First-principles data

rhombohedral RbNbN2 (space group R-3m); PW91; hole mass (harmonic mean over directions) 0.318 m_e
rhombohedral SnSi5C6 (space group R3), +1.6% (0001) biaxial strain, out-of-plane dimension fixed; HSE06@PBE (remark: doubtful: the k-points may have missed a band edge, or a crossing of bands); theoretical band gap 3.4 eV
orthorhombic ZnGePSb (space group Pmm2); PBE; theoretical band gap 0.0 eV
trigonal Sn2CGe (space group P3m1), +2% [0001] uniaxial strain; AM05; volume 23 Å³/atom
skutterudite IrSb3; PET-OMAD-S (machine-learned potential); longitudinal speed of sound in a polycrystal 4.363 km/s; transverse speed of sound in a polycrystal 2.486 km/s; elastic Debye temperature 281.5 K [experimental value: longitudinal speed of sound 4675 m/s (skutterudite, 298 K, ultrasonic), transverse speed of sound 2717 m/s (skutterudite, 298 K, ultrasonic), Debye temperature 303 K (skutterudite)]
tetragonal Ba2ZrTiO6 (space group P4/mmm), (110) plane strained biaxially by +1.5%; PBE; volume 14 Å³/atom
CrMnB8 (space group P2/m); LDA; magnetic moment 0.0 μB/atom
trigonal Sc6TeSe5 (space group P3m1); LDA (remark: doubtful: it includes the strain energy of another functional's geometry); formation energy -1.5 eV/atom
orthorhombic RuPtCu2Al8 (space group C222), (001) plane strained biaxially by -2.25%; LDA; density of states within about 0.4 eV of the Fermi level 0.401 states/eV per atom; energy relative to the unstrained cell 10.89 meV/atom; mean in-plane stress, positive in tension -5.793 GPa
Hf4Nb (space group P-3m1), at 1.5 GPa; LDA; density of states within about 0.2 eV of the Fermi level 0.917 states/eV per atom
CuBr-IV (space group P4/nmm), +0.75% biaxial strain in the (001) plane; r2SCAN+D3(BJ); energy relative to the unstrained cell 0.271 meV/atom; mean in-plane stress, positive in tension 0.353 GPa
rhombohedral ZrMoCSi (space group R3m); LDA (remark: doubtful: it includes the strain energy of another functional's geometry); formation energy -0.4 eV/atom
Ta5NbC6 (space group Pmmm), +1.5% biaxial strain in the (001) plane; PBE; longest distance from C to its first shell of neighbours 2.275 Å; strain normal to the (001) plane -0.826 %
rhombohedral BiFeO3 (space group R3c), -1% biaxial strain in the (10-10) plane; PBE (remark: not the ground state); density of states within about 0.2 eV of the Fermi level 0.614 states/eV per atom; spin polarisation near the Fermi level -54.73 %; largest spin moment on one atom 3.301 μB; energy relative to the unstrained cell 1.321 meV/atom; mean in-plane stress, positive in tension -1.280 GPa [experimental value: unstrained BiFeO3 (R3c): ordered moment 3.75 μB (for Fe)]
Zn4SnSiO8 (space group I-4); MACE-MPA-0 (machine-learned potential); elastic constant C44 46.58 GPa; Poisson's ratio (Hill average) 0.361; longitudinal speed of sound in a polycrystal 5.600 km/s; transverse speed of sound in a polycrystal 2.611 km/s; elastic Debye temperature 373.3 K
tetragonal LaMn2Ge2 (space group I4/mmm), ferromagnetic; PBE (remark: doubtful: it includes the strain energy of another functional's geometry); formation energy -0.4 eV/atom
tetragonal MgGaAlSe4 (space group I-4), P = 2 GPa; AM05; hole mass (harmonic mean over directions) 0.819 m_e
hexagonal SiC (space group P63/mmc), P = 2 GPa; rev-vdW-DF2 (remark: without LO-TO splitting); highest zone-center phonon 1010 cm-1 [experimental value: SiC (3-layer polytype, F-43m) at ambient pressure: highest zone-centre phonon 795 cm⁻¹ (Raman)]
tetragonal La6HgInC2 (space group P4/mmm); SevenNet-0 (machine-learned potential); volume 29 Å³/atom
rhombohedral Mn2Ag4GaSi (space group R-3m); PBE; density 8.074 g/cm³; mean distance to the nearest neighbour 2.759 Å; lattice constant a 4.532 Å; lattice constant c 22.18 Å; mean distance from the Si site to its 14 nearest neighbours 2.955 Å
trigonal Ga2AlAs3 (space group P3m1), same cell size and shape as Ga2AlP3; r²SCAN; mean distance to the nearest neighbour 2.363 Å; mean distance from the As site to its 4 nearest neighbours 2.365 Å
cubic HfNiGe (space group F-43m); HSE06; theoretical band gap 0.7 eV
CdCu3S3Se (space group Amm2); PBE; density of states within about 0.2 eV of the Fermi level 0.804 states/eV per atom; shear modulus (Hill average) 14.32 GPa; Young's modulus (Hill average) 40.11 GPa; Poisson's ratio (Hill average) 0.401; longitudinal speed of sound in a polycrystal 4.195 km/s; transverse speed of sound in a polycrystal 1.708 km/s
HfTiIr2Si4 (space group Pm), at 3 GPa; PBEsol; volume 14 Å³/atom